Q: What does PET-OMat-S (machine-learned potential) give for a sheet of GeSe (+0.75% biaxial strain in its plane) (remark: doubtful: it relaxed to a cell whose proportions differ from the given one's by over 8%)?
A: The strain energy is 0.586 meV per atom and the avg. in-plane σ2D (tension > 0) is 0.237 N/m.

Q: What does HSEsol give for a sheet of Bi2S3?
A: The theoretical direct gap Eg,dir is 1.991 eV.

Q: What does PBEsol give for Ta8Nb2C5 [C2/m] (+4.5% uniaxial strain along [100], other dimensions held)?
A: The average nearest-neighbor distance ⟨dNN⟩ is 2.185 Å, the shortest Ta–X distance (X in the first shell) is 2.180 Å and the maximum first-shell bond length around tantalum is 2.238 Å.

In experiments on MnSeO4 (Pnma), the ordered moment is 4.95 μB (β, ZnSO4 type, for Mn, 5 K, neutron diffraction).
Q: What does PBE+U give for manganese selenate [Pnma, No. 62]?
A: The highest spin moment of any atom is 4.630 μ_B.

Q: What does LDA give for Al8Ni4Co3Rh [P4/mmm, No. 123] (+1.2% uniaxial strain along [001])?
A: The volume is 11.4 Å3/atom.

Q: What does LDA give for SnGe3Se2Te2 [Pm, No. 6] (-2% biaxial strain in the (001) plane)?
A: The volume is 24.2 Å3/atom.

Q: What does MACE-MPA-0 (machine-learned potential) give for Rb4SeS4 [P-43m] (remark: without LO-TO splitting)?
A: The highest-frequency Γ mode without LO–TO splitting is 299 cm-1.

Q: What does PBEsol give for Al2GaInO6 [Cm, No. 8] (+1.5% biaxial strain in the (010) plane)?
A: The cell length a is 12.51 Å, the lattice parameter b is 3.043 Å, the lattice constant c is 5.979 Å, the density ρ is 5.018 g/cm3, the average nearest-neighbor distance ⟨dNN⟩ is 1.861 Å and the shortest O–X distance (X in the first shell) is 1.776 Å.

Q: What does LDA give for SnCa3Cl8 [P3m1, No. 156]?
A: The lowest ω_opt(Γ) (< 0 if imaginary) is 20.96 cm-1.

Q: What does PBEsol give for GeSi2O6 [C2] (+2.4% uniaxial strain along [100])?
A: The cell length a is 8.867 Å, the lattice parameter b is 4.900 Å, the lattice constant c is 5.476 Å, the density ρ is 3.138 g/cm3, the average nearest-neighbor distance ⟨dNN⟩ is 1.639 Å and the shortest O–X distance (X in the first shell) is 1.623 Å.

Q: What does PBEsol give for MoW3Si8 [P2/m, No. 10] (+2.4% uniaxial strain along [001], other dimensions held)?
A: The theoretical electronic band gap is 0.00 eV.

Q: What does PBE give for MgCaF4 [Pmn21, No. 31]?
A: The volume is 11.7 Å3/atom.

Task: estimate the PBE result for CaFCl [P63/mmc, No. 194] (+2% biaxial strain in the (11-20) plane).
Answer: cell length a 3.966 Å, lattice constant c 8.582 Å, density ρ 2.743 g/cm3, average nearest-neighbor distance ⟨dNN⟩ 2.531 Å, shortest Cl–X distance (X in the first shell) 3.067 Å and maximum first-shell bond length around chlorine 3.232 Å

Q: What does MACE-MPA-0 (machine-learned potential) give for Ga2FeTe4 [P-42m, No. 111]?
A: The B0 is 34 GPa.

Task: estimate the r²SCAN result for copper(I) fluoride [P63mc, No. 186].
Answer: volume 11.3 Å3/atom

When RuTi (Pm-3m) is measured, the volume is 14.47 Å³/atom (diffraction).
Q: What does LDA give for B2 RuTi [Pm-3m, No. 221]?
A: The volume is 13.9 Å3/atom.